{"formula": "BeMg₂STe₂", "sg": "No. 44", "xc": "PBEsol", "static ε_r": 10.5}
{"formula": "InTlCs₂I₄", "sg": "No. 10", "xc": "mTASK", "m_e* [m₀]": 0.72}
{"formula": "Sc₄Pb₃O₉", "sg": "No. 148", "case": "at the lattice parameters of Ba₃Sc₄O₉", "xc": "HSE06", "calculated band gap [eV]": 3.34}
{"formula": "VCuMgO₄", "sg": "No. 63", "xc": "r2SCAN+D3(BJ)-ATM", "ε_∞ (isotropic average)": 5.453, "mean long-wavelength refractive index": 2.335}
{"formula": "CuHgTlTe3", "sg": "Cm", "xc": "LDA", "calculated band gap [eV]": 0.00}
{"formula": "Mo8FeW", "sg": "P-1", "xc": "r2SCAN", "remark": "not the ground state", "magnetic moment [μ_B/atom]": 0.29}
{"formula": "MoK₂OF₅", "sg": "No. 107", "xc": "PET-OMat-S (machine-learned potential)", "V/N [Å³ per atom]": 18.2}
{"formula": "CuCs₄KO₂Se", "sg": "No. 123", "xc": "MACE-MPA-0 (machine-learned potential)", "formation enthalpy [eV atom⁻¹]": -1.08}
{"formula": "HfZnN₂", "sg": "No. 156", "xc": "r2SCAN", "remark": "without LO-TO splitting", "highest optical phonon frequency at Γ [cm-1]": 708}
{"formula": "Ag₂KSbSe₄", "sg": "No. 121", "xc": "PBEsol", "remark": "without LO-TO splitting", "highest optical phonon frequency at Γ [cm-1]": 240}
{"formula": "InNb₄SiC₂", "sg": "No. 187", "xc": "PBEsol", "min. optical phonon freq. at Γ (imag. as negative) [cm-1]": 77.27, "phonon contribution to the basal-plane electrical resistivity at 300 K [μΩ·cm]": 19.18, "phonon-limited resistivity along the c axis at 300 K [μΩ·cm]": 74.54, "EPC constant λ": 0.305, "electronic mean free path at T = 300 K [nm]": 7.357}
{"formula": "Zn₃Ru₆TaZr₂", "sg": "No. 65", "xc": "rev-vdW-DF2", "DOS within ~0.4 eV of E_F [states/eV per atom]": 0.831}
{"formula": "Ga", "sg": "P-1", "xc": "AM05", "V/N [Å³ per atom]": 17.8, "measured": "Ga (Cmcm): volume 18.68 Å³/atom (257 K, diffraction)"}
{"formula": "InGa2Al3Sb6", "sg": "P3m1", "xc": "PET-OMat-S (machine-learned potential)", "bulk elastic modulus [GPa]": 43}
{"formula": "ordered Si₀.₅Ge₀.₂₅Sn₀.₂₅", "sg": "No. 42", "xc": "PBE0", "V/N [Å³ per atom]": 25.3}
{"formula": "alpha-magnesium chloride", "sg": "No. 166", "case": "sheared by +5.4% between the [1-100] and [11-20] axes", "xc": "optPBE-vdW", "remark": "without LO-TO splitting", "highest optical phonon frequency at Γ [cm-1]": 342}
{"formula": "RuGe₂", "sg": "No. 12", "case": "pressurized to 20 GPa", "xc": "PBEsol", "V/N [Å³ per atom]": 13.9}
{"formula": "NiTiGe", "sg": "No. 62", "case": "+2% uniaxial deformation along [010]", "xc": "r2SCAN", "strain energy [meV/atom]": 3.141, "tension-positive uniaxial stress [GPa]": 3.697}
{"formula": "NiC₂N₂SeS", "sg": "No. 8", "case": "+1.5% uniaxial deformation along [010]", "xc": "rVV10", "V/N [Å³ per atom]": 16.9}
{"formula": "Ge3Bi2SeTe5", "sg": "R3m", "xc": "rVV10", "formation enthalpy [eV atom⁻¹]": -0.15}
{"formula": "Ti₂ZrSi₂", "sg": "No. 127", "xc": "r2SCAN", "formation enthalpy [eV atom⁻¹]": -0.79}
{"formula": "ordered ZrHf₁.₅Ti₀.₅O", "sg": "No. 44", "xc": "PBEsol", "formation enthalpy [eV atom⁻¹]": -1.44}
{"formula": "CuIr", "sg": "No. 141", "xc": "PBEsol", "min. optical phonon freq. at Γ (imag. as negative) [cm-1]": 132.4, "phonon contribution to the basal-plane electrical resistivity at 300 K [μΩ·cm]": 16.43, "phonon-limited resistivity along the c axis at 300 K [μΩ·cm]": 22.05, "EPC constant λ": 0.346, "electronic mean free path at T = 300 K [nm]": 5.304}
{"formula": "CaWO₄ (calcium tungstate)", "sg": "No. 88", "case": "[001] axis strained by +3%, remaining dimensions unchanged", "xc": "r2SCAN", "min. optical phonon freq. at Γ (imag. as negative) [cm-1]": 80.19}
{"formula": "TaCa₂NaO₅", "sg": "No. 71", "xc": "HSE06", "V/N [Å³ per atom]": 14.0}
{"formula": "Au₃Fe", "sg": "No. 59", "xc": "r2SCAN-L", "remark": "doubtful: it includes the strain energy of another functional's geometry", "formation enthalpy [eV atom⁻¹]": 0.17}
{"formula": "Al₂B₃N₅", "sg": "No. 44", "case": "pressurized to 9 GPa", "xc": "PET-OMat-S+D3(BJ) (machine-learned potential)", "V/N [Å³ per atom]": 7.3}
{"formula": "AuCs₂As", "sg": "No. 63", "xc": "AM05", "V/N [Å³ per atom]": 36.7}
{"formula": "ScFeF₆", "sg": "No. 148", "case": "at the lattice parameters of FeAuF₆", "xc": "HSE06", "remark": "without LO-TO splitting", "highest optical phonon frequency at Γ [cm-1]": 649}
{"formula": "CuAu-ordered Ga₀.₅Al₀.₅N", "case": "pressurized to 16 GPa", "xc": "LDA", "m_e* [m₀]": 0.37}
{"formula": "Ag₂TeI₄", "sg": "No. 87", "case": "(100) plane strained biaxially by +1.6%", "xc": "MACE-MPA-0 (machine-learned potential)", "strain energy [meV/atom]": 1.147, "average in-plane stress (tensile positive) [GPa]": 0.263}
{"formula": "SnScAgO₄", "sg": "No. 82", "xc": "PBEsol", "min. optical phonon freq. at Γ (imag. as negative) [cm-1]": 51.00, "ε_∞ (isotropic average)": 3.828, "mean long-wavelength refractive index": 1.956}